Computed values

Within DFT-PBEsol, Sn2HfGeN4 [Cm] (remark: without LO-TO splitting) is found to have a highest optical phonon frequency at Γ of 777 1/cm.
cubic Cu3N (copper nitride) [No. 221] (biaxially strained by +2.4% in the (110) plane) was studied in DFT-PBEsol (remark: without LO-TO splitting), where its highest optical phonon frequency at Γ equals 689 1/cm. In experiments on Cu3N (cubic anti-ReO3, Pm-3m), the highest zone-centre phonon is 629.1 cm⁻¹ (film, FTIR reflectivity and transmissivity).
tetragonal intermetallic Co2PtNi [No. 139] (under biaxial strain of -3% in the (100) plane, other dimensions fixed) was studied in DFT-r2SCAN (remark: without LO-TO splitting), where its highest optical phonon frequency at Γ equals 292 1/cm.
trigonal ZrSn2Se6 (zirconium tin selenide) [No. 164] (keeping the ZrPt2Se6 lattice) was studied in rVV10 (remark: without LO-TO splitting), where its highest optical phonon frequency at Γ equals 249 1/cm.
Within DFT-HSE06, tetragonal Al3As2Sb [No. 119] (remark: without LO-TO splitting) is found to have a highest optical phonon frequency at Γ of 378 1/cm.
Within rVV10, CoSr2I6 [C2/m] (remark: without LO-TO splitting) is found to have a highest optical phonon frequency at Γ of 198 1/cm.
Within DFT-HSE06, hexagonal ZnTe (zinc telluride) [No. 181] (+4.5% [0001]/[1-100] shear strain) (remark: without LO-TO splitting) is found to have a highest optical phonon frequency at Γ of 200 1/cm. In experiments on unstrained ZnTe (F-43m), the highest zone-centre phonon is 176.8 cm⁻¹ (inelastic neutron scattering at room temperature).
monoclinic ordered Sn0.5Ge1.5C [No. 8] was studied in SevenNet-0 (machine-learned potential) (remark: doubtful: it relaxed to a cell whose proportions differ from the given one's by over 8%; without LO-TO splitting), where its highest optical phonon frequency at Γ equals 1070 1/cm.